DFT results

* CuSrGe3 (I4mm): SevenNet-0 (machine-learned potential) (remark: without LO-TO splitting) highest optical phonon frequency at Γ 164 cm^-1
* Rh5Sb3 (Cmmm): r2SCAN volume 16 Å³/atom
* Al3BN2P2 (P-4m2), +0.8% biaxial strain in the (001) plane: optB88-vdW E(ε) − E(0) 1.143 meV/atom, avg. in-plane stress (+ = tension) 1.787 GPa
* YKTe2 (R3m): PBEsol (remark: without LO-TO splitting) highest optical phonon frequency at Γ 186 cm^-1
* CdPd (Pnma): HSE06 DOS within ~0.2 eV of EF 0.314 states/eV per atom
* LiAgO (Cmmm): HSE06 (remark: doubtful: the cell and its end members may not have kept one structure) mixing energy relative to Li2O and Ag2O in the P42/mnm structure -23.99 meV/atom
* ScCsS2 (P63/mmc): HISS lowest optical phonon frequency at Γ (imaginary shown as negative) 49.60 cm^-1
* Ga3PtCo2 (P4/mmm): r2SCAN+rVV10 DOS within ~0.4 eV of EF 0.350 states/eV per atom
* lautite (CuAsS) (Pnma): TM (remark: doubtful: it includes the strain energy of another functional's geometry) formation energy -0.1 eV/atom [experiment: formation enthalpy = -0.2215 eV/atom (298 K, EMF with Cu+ solid electrolyte)]
* LiS (P-1): r2SCAN lowest optical phonon frequency at Γ (imaginary shown as negative) 155.5 cm^-1, orientationally averaged electronic relative permittivity εr,∞ 4.637, direction-averaged n(0) 2.153
* CaGe2Br6 (R-3m): rVV10 elastic constant C33 25.26 GPa, elastic constant C44 7.32 GPa, Voigt-Reuss-Hill Poisson ratio ν_VRH 0.290
* MoZrN (P4/nmm): HSE06 lowest optical phonon frequency at Γ (imaginary shown as negative) 142.0 cm^-1
* Nb5TiSb2 (P-4m2): r2SCAN calculated E_gap 0.0 eV
* BiIrZr (F-43m): PET-OMAD-S (machine-learned potential) longitudinal sound speed in the polycrystalline material 3.886 km/s, vt (polycrystal) 1.843 km/s, θD from the mean sound velocity 220.6 K
* Pd3Pt4Si (I4/mmm), +3.38% shear deformation between [110] and [001]: HSE06 calculated E_gap 0.0 eV
* wurtzite CdSe (P63mc), +2% biaxial strain in the (10-10) plane: HSE06 lattice parameter c 7.230 Å, ρ 5.376 g/cc, nearest-neighbor distance averaged over all atoms 2.666 Å, shortest center-to-vertex distance in the Cd coordination polyhedron 2.666 Å, longest Cd–neighbour distance in the first coordination sphere 2.691 Å, lattice strain Δd/d0 of the (10-10) planes -2.058 % [experiment: unstrained CdSe (P63mc): density = 5.74 g/cm³ (300 K); unstrained CdSe (hexagonal, point group 6mm, P63mc): c = 7.01 Å (single crystal)]
* Ni3N (P6322), +1.2% (10-10) biaxial strain: r2SCAN (remark: without LO-TO splitting) highest optical phonon frequency at Γ 622 cm^-1
* HfZnN2 (P3m1), +4.5% strain along the [0001] axis, no transverse cell relaxation: GW (G₀W₀@r2SCAN) calculated minimum vertical band gap 3.055 eV
* PbCs2Cl2Br2 (I4/mmm): PBEsol θD from the mean sound velocity 124.7 K
* Mo2P3 (P-6m2): r2SCAN formation energy -0.6 eV/atom
* MnV3Ta2 (R-3m): HSE06 lowest optical phonon frequency at Γ (imaginary shown as negative) 162.2 cm^-1
* CH2ClF (P21), 4 GPa: DD-PBE0 calculated E_gap 10.3 eV
* ZnCdMg2Se4 (R3m): r2SCAN formation energy -1.1 eV/atom
* SnZn4SiO8 (F-43m): optB86b-vdW formation energy -1.8 eV/atom